DFT results

Al4Co6TaHf (No. 25) by PET-OMat-S (machine-learned potential) => volume 12.9 Å³ per atom
Sc2C (discandium carbide) (No. 164) by PET-OMAD-S (machine-learned potential) => volume 17.5 Å³ per atom
TiOS (No. 65) by vdW-DF-C09 => volume 14.0 Å³ per atom
Al3PAs2 (Imm2), -1% uniaxial strain along [010] by PBEsol => volume 21.9 Å³ per atom
TaTiSi4 (No. 22) by PBE => volume 14.4 Å³ per atom
Si5Ge3Sn2 (No. 160), under uniaxial strain of -1.2% in the [0001] direction by PET-MAD-S 1.6 (machine-learned potential) => volume 23.6 Å³ per atom
Bi (P4/nmm) by PBEsol => volume 33.3 Å³ per atom [observed: Bi (R-3m): volume 35.07 Å³/atom (78 K, diffraction)]
Al2CuPt (No. 156) by PBEsol => volume 14.5 Å³ per atom